cubic Li₂PtAl (space group F4̄3m, no. 216); DFT-r2SCAN; V/N 14 Å³/atom; vs experiment: volume = 13.47 Å³/atom (diffraction)
orthorhombic CrCo₂ (space group Cmcm, no. 63); DFT-r2SCAN; V/N 10 Å³/atom
orthorhombic sodium iodate (space group Pnma, no. 62); DFT-r2SCAN; V/N 15 Å³/atom; vs experiment: volume = 14.94 Å³/atom (diffraction)
rhombohedral Mo₂Ru₅ (space group R3̄m, no. 166); DFT-r2SCAN; V/N 14 Å³/atom
tetragonal Sc₃AlAs₄S₁₆ (space group I4̄, no. 82); r2SCAN+D3(BJ)-ATM; V/N 25 Å³/atom
hexagonal Hf₃Nb₃CoSb₂ (space group P6̄2m, no. 189); optB88-vdW; V/N 19 Å³/atom
tetragonal CaScSe₂ (space group P4/nmm, no. 129); r2SCAN+rVV10; V/N 23 Å³/atom
tetragonal Y₂ScAu₂ (space group P4/mbm, no. 127); PET-OMAD-S (machine-learned potential); V/N 23 Å³/atom